First-principles data

According to DFT (PBEsol), CSi7 (P3m1) has a density of states N(E) averaged over approximately E_F ± 0.2 eV of 0.113 states/eV per atom.

According to DFT-LDA, bismuth antimonate (P-4m2) (under 5 GPa) has a density of states N(E) averaged over approximately E_F ± 0.2 eV of 0.215 states/eV per atom.

At the DFT (PBEsol) level, Y2MnFeO6 (P-6m2) (remark: not the ground state) shows a density of states N(E) averaged over approximately E_F ± 0.2 eV of 0.293 states/eV per atom, a near-E_F spin polarization of 34.97 % and a largest on-site spin moment of 3.172 μB.

According to r2SCAN meta-GGA, L10 CoPt (P4/mmm) (under 4.5 GPa) has a density of states N(E) averaged over approximately E_F ± 0.2 eV of 0.729 states/eV per atom, an average band velocity magnitude at E_F of 4.667 10⁵ m/s, a near-E_F spin polarization of -59.02 % and a largest on-site spin moment of 2.132 μB. Measurements on CoPt (P4/mmm) find an ordered moment of 1.7 μB (for Co, on a powder).

According to r2SCAN meta-GGA, TlGaAs2 (P4/mmm) (same cell size and shape as TlInAs2) has a density of states N(E) averaged over approximately E_F ± 0.2 eV of 0.386 states/eV per atom and an average band velocity magnitude at E_F of 8.928 10⁵ m/s.

According to DFT-LDA, GaVCSn (P3m1) has a density of states N(E) averaged over approximately E_F ± 0.2 eV of 0.631 states/eV per atom, an average band velocity magnitude at E_F of 2.537 10⁵ m/s, a near-E_F spin polarization of 12.89 % and a largest on-site spin moment of 0.263 μB.

At the DFT (PBE) level, C2GeSi (C2/m) (at 3 GPa) shows a density of states N(E) averaged over approximately E_F ± 0.2 eV of 0.155 states/eV per atom.

At the r2SCAN meta-GGA level, K2TaCl6 (Fm-3m) (+1% uniaxial strain along [110]) shows a density of states N(E) averaged over approximately E_F ± 0.2 eV of 0.842 states/eV per atom, a strain energy E_s of 0.149 meV/atom and a stress along the uniaxial loading direction (positive for tension) of 0.220 GPa.